First-principles data

With PBEsol, we obtain for Na$_{6}$SnWO$_{8}$ (space group P2) (remark: doubtful) a hole mass (harmonic mean over directions) of 2.667 m_e.
With PET-OMat-S (machine-learned potential), we obtain for Mn3RhN (space group Pm-3m) (at 6 GPa) a lowest optical phonon at the zone centre (negative if imaginary) of 107.1 cm⁻¹.
With PBE, we obtain for a sheet of FeCrO4 a density of states within about 0.2 eV of the Fermi level of 1.025 states/eV per atom, a spin polarisation near the Fermi level of -21.08 % and a largest spin moment on one atom of 1.862 μB.
With GLLB-SC, we obtain for NaAlTe$_{2}$ (space group I4/mcm) (ε$_{biax}$ = -1.5% in the (001) plane) (remark: doubtful) a hole mass (harmonic mean over directions) of 0.507 m_e.
With r2SCAN, we obtain for Nb$_{2}$CN (space group Pm) (ε$_{biax}$ = -3% in the (100) plane) a strain normal to the (100) plane of 2.441 %.
With PBEsol, we obtain for GaAl$_{2}$Sb$_{3}$ (space group Imm2) (uniaxially strained by +2.25% along [010]) (remark: doubtful) a mean electron mass of 0.16 m_e.
Calculations on TaAs2 (space group I4/mmm) (on the lattice of WAs2) with LDA (VWN)+SOC yield a density of states within about 0.2 eV of the Fermi level of 0.706 states/eV per atom.
Calculations on MgNiO$_{2}$ (space group R$\bar{3}$m) with PBEsol yield a lowest optical phonon at the zone centre (negative if imaginary) of 234.9 cm⁻¹.
Calculations on B$_{3}$N$_{2}$P (space group Imm2) (uniaxially strained by +1.6% along [100]) with GFN1-xTB (tight binding) yield an energy relative to the unstrained cell of 3.223 meV/atom and a uniaxial stress, positive in tension of 8.162 GPa.
With LDA, we obtain for a freestanding sheet of ZrSSe a lowest optical phonon at the zone centre (negative if imaginary) of 117.4 cm⁻¹.
Calculations on FeCoNi$_{2}$ (space group Pmm2) (ε$_{biax}$ = -3% in the (001) plane) with PBEsol yield a lattice constant a of 3.377 Å, a lattice constant b of 3.386 Å, a lattice constant c of 7.200 Å, a density of 9.364 g/cm³, a mean distance to the nearest neighbour of 2.391 Å and a shortest distance from Co to its first shell of neighbours of 2.391 Å.
With MACE-MPA-0 (machine-learned potential), we obtain for Ti$_{2}$Ni$_{2}$GeSi$_{3}$ (space group Pm) a volume of 13.9 Å³/atom.
As measured, GaSb (F-43m) has a highest zone-centre phonon of 226 cm⁻¹ (by Raman scattering, on a bulk sample). Calculations on zinc-blende GaSb (space group F-43m) (+3% biaxial strain in the (001) plane) with SCAN (remark: without LO-TO splitting) yield a top optical phonon of 228 cm-1.
Calculations on 24R-SiC (space group R3m) (+3% biaxial strain in the (0001) plane) with PET-OMAD-S (machine-learned potential) yield an energy relative to the unstrained cell of 30.91 meV/atom and a mean in-plane stress, positive in tension of 15.08 GPa.
With vdW-DF-C09, we obtain for HfZrN2 (space group P-6m2) (+2.25% biaxial strain in the (10-10) plane) a volume of 12.1 Å³/atom.
With PBEsol, we obtain for Sn$_{3}$HgSe$_{4}$ (space group R$\bar{3}$m) an energy of formation of -0.36 eV/atom.
Calculations on monoclinic GaAlO$_{3}$ with r2SCAN (remark: doubtful: it includes the strain energy of another functional's geometry) yield an energy of formation of -2.66 eV/atom.
Calculations on zinc-blende AlP (space group F-43m) (+0.75% biaxial strain in the (001) plane) with RPBE yield an energy relative to the unstrained cell of 0.899 meV/atom and a mean in-plane stress, positive in tension of 0.924 GPa.
Calculations on Y$_{2}$HfTiO$_{7}$ (space group Cm) (ε$_{biax}$ = +0.5% in the (100) plane) with PBEsol yield a volume of 15.3 Å³/atom.
In the lab, GaAs (sphalerite, F-43m) shows a band gap of 1.43 eV (at Γ). Calculations on wurtzite gallium monoarsenide with HSE06 yield a calculated smallest direct gap of 1.025 eV.
With PET-MAD-S 1.6 (machine-learned potential), we obtain for SiGe$_{7}$ (space group Amm2) a lowest optical phonon at the zone centre (negative if imaginary) of 59.98 cm⁻¹.
Calculations on m-zirconium(IV) oxide (uniaxially strained by -1.2% along [100]) with SevenNet-l3i5 (machine-learned potential) yield an energy relative to the unstrained cell of 0.980 meV/atom and a uniaxial stress, positive in tension of -2.091 GPa.
With LDA, we obtain for Heusler MnNi$_{2}$Si a net moment of 0.90 μB/atom.
With PBEsol, we obtain for HfRuSi (space group F-43m) a density of 9.594 g/cm³, a mean distance to the nearest neighbour of 2.586 Å, a lattice constant a of 5.972 Å and a mean distance from the Ru site to its 8 nearest neighbours of 2.586 Å.